DFT results

ordered Cs0.5K0.5VN2 [F-43m] by SevenNet-0 (machine-learned potential) → cell volume per atom 18.1 Å³ per atom
AcHClI [R3m] by r2SCAN+D3(BJ) → cell volume per atom 28.7 Å³ per atom
HfMn2AsP [Pmmn], 2 + 2 superlattice by DFT-PBEsol → cell volume per atom 13.7 Å³ per atom
LuTaS4 [P2/m] by r2SCAN+D3(BJ) → cell volume per atom 22.2 Å³ per atom
Sr2La2CoRh [C2/m], 2 + 2 superlattice by SevenNet-l3i5 (machine-learned potential) → cell volume per atom 32.3 Å³ per atom
HfSc2Au [P4/mmm] by DFT-PBEsol → cell volume per atom 20.5 Å³ per atom
Zr8Rh2CuAg [Pmma], 2 + 2 superlattice by DFT-r2SCAN → cell volume per atom 19.7 Å³ per atom
BaHgGe [P63/mmc] by DFT-PBEsol → cell volume per atom 29.6 Å³ per atom
YGe2 [C2/m] by PET-OMAD-S (machine-learned potential) → cell volume per atom 21.2 Å³ per atom
AuCu3 [I4/mmm] by BEEF-vdW → cell volume per atom 13.9 Å³ per atom; vs measured: AuCu3 (Pm-3m): volume 13.08 Å³/atom (diffraction)
ZnCd5SeSTe4 [P3m1], 1 + 1 superlattice by Stillinger-Weber (force field) → cell volume per atom 30.3 Å³ per atom
ordered Hf0.5Zr0.5GaSn2 [Cmmm], 1 + 1 superlattice by PET-OMAD-S (machine-learned potential) → cell volume per atom 20.8 Å³ per atom